optB88-vdW run on PdSe6Ta2, Cl_Se (site 3 of 3) in a sheet, 16.7% Cl-doped finished: density of states within about 0.4 eV of the Fermi energy = 0.287 states/eV per atom
r2SCAN run on orthorhombic Ge6Ti9W in Amm2, Sb_Ge (site 2 of 4), sublattice concentration 1/12 finished: density of states within about 0.4 eV of the Fermi energy = 0.748 states/eV per atom
r2SCAN run on zinc-blende GaAs in F-43m finished: V/N = 23 A^3/atom [experimental value: volume 22.59 Å³/atom (diffraction)]
r2SCAN run on tetragonal Ge3LaRh in I4mm finished: cell parameter a = 4.434 Å, unit-cell edge length c = 10.09 Å, theoretical density = 7.695 g/cc, mean nearest-neighbour (NN) spacing = 2.589 Å, shortest interatomic distance = 2.409 Å [experimental value: a = 4.42, c = 10.046 Å (300 K, neutron powder diffraction)]
PBEsol run on Co2HfSi2 in I4/mmm, (100) surface, 5.5 Å film finished: density of states within about 0.2 eV of the Fermi energy = 1.062 states/eV per atom
LDA run on orthorhombic Cd2O4Sn, (010) surface plane, 14.9-Å-thick slab finished: CBM depth below vacuum = 5.7 eV
r2SCAN run on CNb2S2, P_S in a sheet, 12.5% P-doped (remark: doubtful) finished: electron work function = 6.0 eV
MACE-MPA-0+D3(BJ) (machine-learned potential) run on rhombohedral HgS2Zn in R3m, (11-20) surface plane, 5.9-Å-thick slab finished: surface energy γ = 0.5 J/m²
PBEsol run on theta-Al2O3 in C2/m, (100) surface, 22.9 Å film finished: theoretical E_gap = 4.3 eV [experimental value: bulk Al2O3 (θ, C2/m): band gap 7.4 eV]
LDA run on monoclinic As2I2MoTa in Cm, two-dimensional crystal, 1L (remark: doubtful) finished: density of states within about 0.2 eV of the Fermi energy = 0.399 states/eV per atom
PBEsol run on monoclinic Mg2N4SiSn in Pc finished: average distance d_avg from Si to the 4 nearest atoms = 1.780 Å
SevenNet-0 (machine-learned potential) run on PtNiCuAl2 in P3m1, (11-20) surface, 6.1 Å film finished: surface energy γ = 1.3 J/m²